Calculations on Mn2MoO6 (P312, #149) with r2SCAN+U yield a magnetic moment per atom of 0.22 μ_B/atom.
Calculations on OsSb2O7 (Pc) with r2SCAN+rVV10 yield a calculated Eg of 0.00 eV.
With r²SCAN, we obtain for a (111) slab of Co5Ni3 (Pm-3m, #221) a surface energy γ of 2.23 J/m2.
As measured, MgSiO3 (P21/c) has a formation enthalpy of -3088 kJ/mol for Mg2Si2O6 (clinoenstatite, 298 K). With r2SCAN+rVV10, we obtain for low clinoenstatite magnesium metasilicate a ΔEf of -3.12 eV/atom.
With r2SCAN+D4, we obtain for Sc2I2Br (C2/m, #12) a magnetic moment per atom of 0.00 μ_B/atom.
With r2SCAN+U, we obtain for NiGeRuO5 (Cc) a calculated Eg of 0.38 eV.
Calculations on Bi3CuO6 (P2/m, #10) with r2SCAN+U+rVV10 yield a magnetic moment per atom of 0.00 μ_B/atom.
Calculations on Al2V3O6 (C2/m, #12) with r2SCAN+U yield a B0 of 180 GPa.
With r²SCAN, we obtain for Bi2HgO6 (P42/mnm, #136) a magnetic moment per atom of 0.00 μ_B/atom.
Calculations on Ti4Fe16AlSi11 (I4/mmm) with r²SCAN yield a magnetic moment per atom of 0.00 μ_B/atom.
As measured, MoO3 (P21/c) has a volume of 13.18 Å³/atom (diffraction). Calculations on beta′-MoO3 (P21/c) with r2SCAN+U yield a volume of 13.4 Å³ per atom.
With r²SCAN, we obtain for La2Cr2B3 (P-3m1) a ΔEf of -0.03 eV/atom.
Calculations on Nb4Si (Cmcm) with r²SCAN yield a ΔEf of -0.27 eV/atom.
With r2SCAN+U, we obtain for LaMnAlO4 (P1) a volume of 11.3 Å³ per atom.
With r2SCAN+rVV10, we obtain for In2WSe4 (Pnma, #62) (no spin) a ΔEf of -0.33 eV/atom.
Calculations on NiMnTe3 (P-3, #147) with r2SCAN+rVV10 yield a ΔEf of -0.35 eV/atom.